First-principles data

- (0001)-oriented Co$_{3}$Si surface (space group P6$_{3}$/mmc, No. 194), d$_{slab}$ = 5.9 Å: GGA-PBEsol mean distance to the nearest neighbour 2.380 Å, distance between the film's outermost nuclei 3.975 Å, shortest distance between two atoms 2.368 Å
- SnGe (space group F-43m), (110) surface, 8.6 Å film, hydrogen-capped: PET-OMAD-S (machine-learned potential) surface energy relative to the bulk and H2 molecules 0.420 J/m²
- (10$\bar{1}$0)-oriented D019 MoCo$_{3}$ surface, d$_{slab}$ = 13.3 Å: RPBE (remark: doubtful: it includes the strain energy of another functional's geometry) surface energy 2.79 J/m2
- VW (space group Cmmm): PET-OMAD-S (machine-learned potential) formation energy -0.07 eV/atom
- (001)-oriented alpha-Fe surface, d$_{slab}$ = 9.9 Å: MEAM (force field) surface energy 2.51 J/m2; vs lab value: Fe (Im-3m): mean surface energy = 1.95 J/m²
- GeNiSi (space group F-43m): GGA-PBE volume 14.9 Å³/atom
- MgHgS$_{2}$ (space group R3m, No. 160), neutral vacancy on the Hg sublattice, 28-site supercell: GGA-PBEsol mean outward shift of the defect site's first shell of neighbours -0.158 Å, largest shift of a host atom 0.227 Å
- Na$_{2}$AgAs (space group Cmcm, No. 63): HSE06@PBE calculated band gap 1.23 eV
- chalcopyrite CuAlS$_{2}$, neutral vacancy on the S sublattice, 32-atom host supercell, chemical potentials taken from the elemental phases: GGA-PBE (remark: doubtful: it includes the strain energy of another functional's geometry) formation energy 3.30 eV
- CaPbTi$_{2}$O$_{5}$S (space group Amm2, No. 38): GGA-PBE volume 15.1 Å³/atom
- MoWIr2O8 (space group P-1): PET-OMat-S (machine-learned potential) volume 11.5 Å³/atom
- (001)-oriented B20 MnSi surface, d$_{slab}$ = 6.7 Å: GGA-PBE work function 4.28 eV
- WSSe (space group Pm, No. 6), two-dimensional (2D) nanosheet, N = 4 layers: PBE+D3(BJ) (remark: doubtful) electron affinity 3.73 eV
- GaAl$_{3}$As$_{4}$ (space group P$\bar{3}$m1, No. 164), Ge replacing Al (site 2 of 2), 1 out of 12: GGA-PBEsol lattice constant a 3.731 Å, lattice constant c 12.21 Å, mean distance from the doped site to its 6 nearest neighbours 2.671 Å, change in volume per atom 0.652 %
- TaSiC$_{2}$ (space group P3m1, No. 156): optB88-vdW density of states within about 0.4 eV of the Fermi level 0.338 states/eV per atom
- Zr$_{4}$Al$_{2}$CN (space group P$\bar{3}$m1, No. 164), P replacing C, 1 out of 4: SCAN (remark: doubtful: it includes the strain energy of another functional's geometry) substitution energy 0.34 eV
- InAlN2 (space group P3m1), (11-20) surface, 8.3 Å film: GGA-PBE ionization energy 5.31 eV
- 4H-ZnS, Ga replacing Zn (site 1 of 2), 1 out of 16: LDA (remark: doubtful: the moment doesn't fit the electron count, so bands are partly filled on this k-mesh) net spin moment of the cell 0.613 μB, largest spin moment on one atom 0.175 μB
- Al$_{4}$HfZrC$_{5}$ (space group R3m, No. 160), neutral vacancy on the C sublattice (site 1 of 5), 33-site supercell: TPSS density of states within about 0.4 eV of the Fermi level 0.141 states/eV per atom
- (001)-oriented rutile SnO$_{2}$ surface, d$_{slab}$ = 8.0 Å: HSE06@PBE ionization energy 7.85 eV; vs lab value: SnO2 (rutile, P42/mnm): ionisation energy = 8.5 eV
- defect chalcopyrite ZnGa$_{2}$S$_{4}$ (space group I$\bar{4}$, No. 82), Co replacing Ga (site 2 of 2), 1 out of 10: revPBE (remark: doubtful: it includes the strain energy of another functional's geometry) substitution energy 2.26 eV
- CoCu$_{3}$ (space group Pm$\bar{3}$m, No. 221): TPSS (remark: doubtful: it includes the strain energy of another functional's geometry) formation energy 0.18 eV/atom
- CuPt-ordered InGaAs2 (space group R3m), Hg substituting for In, 1 in 7: GGA-PBE substitution energy 1.19 eV
- Cd2ZnS2Se (space group Imm2), (100) surface, 4.1 Å film: PBE+D3(BJ) (remark: doubtful: it includes the strain energy of another functional's geometry) surface energy 0.47 J/m2